Simulation summary

When C16H8N2 [P-1] (under 0.5 GPa) is calculated with HSE06+D3, the lattice parameter a is 3.788 Å, the cell parameter along the b axis is 8.259 Å, the cell parameter along the c axis is 8.968 Å, the ρ_calc is 1.444 g/cm³, the mean nearest-neighbor separation is 1.168 Å and the distance from nitrogen to the closest atom in its first coordination shell is 1.156 Å. As measured, C16H8N2 (P-1) has a = 3.798, b = 8.391, c = 9.099 Å (103 K, X-ray diffraction, on the paper's own axes).
When GaBNP [C2/m] is calculated with vdW-DF2, the electron effective mass m* is 0.43 m₀.
We ran rSCAN on chalcopyrite MgSiP2 [I-42d] (+1% [100] uniaxial strain) and found that its m_h* (harmonic average over directions) is 0.365 m₀, its median optical excitation energy is 4.985 eV, its strain energy per atom is 0.549 meV/atom and its longitudinal stress in uniaxial tension (+) or compression (−) is 0.824 GPa.
We ran GGA-PBEsol on Sc2In2P3F3 [C2] (+3% uniaxial strain along [010], other dimensions held) and found that its m_h* (harmonic average over directions) is 1.169 m₀, its strain energy per atom is 3.621 meV/atom and its longitudinal stress in uniaxial tension (+) or compression (−) is 2.181 GPa.
We ran GFN1-xTB (tight binding) on TiWS3Se [R3m] (remark: doubtful: it relaxed to a cell whose proportions differ from the given one's by over 8%) and found that its B_0 is 60 GPa.
We ran MN12-SX on YRu [Pm-3m] (-2.25% strain along the [111] axis, no transverse cell relaxation) and found that its calculated VBM–CBM gap is 0.00 eV.
When HfZrTi6Ge4 [Amm2] is calculated with GGA-PBEsol, the electronic DOS in a window of about ±0.4 eV centered on the Fermi energy is 0.914 states/eV per atom.
We ran EAM (force field) on MoAu2 [Immm] (remark: without LO-TO splitting) and found that its highest Γ-point phonon frequency is 142 cm^-1.
When Ag7In [Pmmm] is calculated with GGA-PBEsol (remark: without LO-TO splitting), the highest Γ-point phonon frequency is 175 cm^-1.
When ScCsSe2O8 [P-3m1] (in the unit cell of ScTlSe2O8) is calculated with HSE, the calculated VBM–CBM gap is 5.87 eV.
When C52H32N6 [P-1] (under 1.5 GPa) is calculated with HSE06+D3, the first-shell C bond distance (max.) is 1.472 Å and the ΔV/V_0 is -9.329 %.
We ran LAK on Pb4N2HBr [R-3m] and found that its calculated VBM–CBM gap is 0.00 eV.